Q: What does PET-OMat-S (machine-learned potential) give for Ag3In2 in P-3m1 (remark: without LO-TO splitting)?
A: The top zone-centre optical mode is 167 1/cm.

Q: What does DFT (LDA) give for Mn2Fe3Al4 in P-3m1 (at p = 12 GPa)?
A: The magnetic moment per atom is 0.50 μB per atom.

Task: estimate the DFT-PBEsol result for In2Al3NSb4 in R3m (cell parameters taken from In2Ga3NSb4).
Answer: density of states within about 0.2 eV of the Fermi energy 0.185 states/eV per atom

Q: What does DFT-PBEsol give for Ga3B3As4Bi2 in P3m1?
A: The density of states within about 0.4 eV of the Fermi energy is 0.224 states/eV per atom.

Q: What does PBEsol+D3(BJ) give for C4H12Br4CuN2 in C2/c?
A: The magnetic moment per atom is 0.04 μB per atom.

Task: estimate the rev-vdW-DF2 result for AuCl3 in P21/c ((001) biaxial strain, ε = +2.25%).
Answer: volume 26.4 Å³ per atom
Experimentally, unstrained AuCl3 (P21/c) has a volume of 26.81 Å³/atom (diffraction).

Q: What does PET-OMat-S (machine-learned potential) give for Cu3Co4Si in I4/mmm?
A: The K0 is 177 GPa.

Task: estimate the DFT-PBEsol result for Ba2CuCd4Al3 in P-4m2.
Answer: density of states within about 0.2 eV of the Fermi energy 0.485 states/eV per atom